DFT results

[the RPA on the volume (on PBEsol's orbitals)] Mg4CdS5 in R-3m: RPA atomic volume = 17.91 Å^3/atom
[PBE] Na3AuV2O4 in P-3m1: calculated electronic band gap = 0.0 eV
[r2SCAN+rVV10] Li2TcI6 in R-3: mass per unit volume = 5.00 g/cm^3, formation energy ΔE_cp relative to the most competing phases = -21 meV per atom, E_coh = 2.81 eV/atom
[r2SCAN+rVV10] KNiI4 in I4_1/a: mass per unit volume = 4.21 g/cm^3, E_coh = 2.52 eV/atom
[r2SCAN] Zr3Be5Zn in Amm2: bulk modulus = 122 GPa
[r2SCAN+rVV10] RbAuBr3 in C2/m, NM calculation: V/N = 33 Å^3/atom [experiment: RbAuBr3 (C2/m): volume = 33.93 Å³/atom (diffraction)]
[PBE] Cs2NaCrBr6 in Fm-3m: maximum atomic magnetic moment μ_max = 2.80 μB, μ_0M_s = 0.00 T, energetic preference for ferromagnetism over the lowest-lying alternative ordering = -2 meV per magnetic atom
[r2SCAN+rVV10] LuBi(PO4)2 in I-4m2: net spin moment = 0.0 μB/atom
[r2SCAN+rVV10] LaB2C2 in P4/mbm: net spin moment = 0.0 μB/atom
[HSE06] SiAs in R3m: calculated electronic band gap = 1.3 eV [experiment: SiAs (C2/m): band gap = 1.45 eV (powder, diffuse reflectance)]
[r2SCAN] ScReZn in P3m1: net spin moment = 0.0 μB/atom
[G₀W₀@r2SCAN] LaYV2O8 in I-4m2, start: r²SCAN: min. E_g^dir (G0W0, r2SCAN start) = 5.19 eV, difference between the direct and fundamental band gaps (G0W0 from r2SCAN) = 0.05 eV